First-principles data

compound; space group; case; theory; remark; result; experiment
Ga11ZnTi4; P4mm; niobium on the titanium site (site 3 of 4), 25% Nb substitution; PBEsol; -; near-Fermi-level density of states (DOS, window half-width ≈ 0.4 eV) 0.296 states/eV per atom; -
Zn2Sn4Cd2O7N; P1; closely spaced dopants; HSE06+D3(BJ); -; "calculated largest energy gap near the Fermi level 1.359 eV; calculated E_LUMO − E_HOMO 1.359 eV"; -
Ca3SiO; Imma; sulfur on the oxygen site, 25% S substitution; LDA; -; "calculated largest energy gap near the Fermi level 0.501 eV; calculated E_LUMO − E_HOMO 0.501 eV"; undoped Ca3SiO (Imma): band gap = 0.87 eV (powder, diffuse reflectance)
(100)-oriented Al2Ni3Co2 surface; C2/m; film thickness 7.5 Å; HISS; doubtful: it includes the strain energy of another functional's geometry; specific surface energy 1.9 J/m^2; -
InTlSr2I6; R3; neutral iodine self-interstitial, relative to the pure elements, supercell of 30 atoms; LDA; doubtful: it includes the strain energy of another functional's geometry; defect formation enthalpy ΔHf -0.5 eV; -
Hg2CdTe3; P3m1; -; r2SCAN; -; "lattice parameter along the a axis 4.647 Å; lattice parameter c 22.75 Å"; -
CuN3C3H4Cl; P-1; neutral carbon self-interstitial, periodic cell with 24 atoms; rVV10; doubtful: differences from other cells or methods may come from unequal k-meshes, smearings or other settings; maximum site-projected spin moment 0.327 μ_B; -
(010)-oriented CdBeSe2 surface; Pmc2_1; film thickness 13.9 Å; SevenNet-l3i5 (machine-learned potential); -; specific surface energy 0.3 J/m^2; -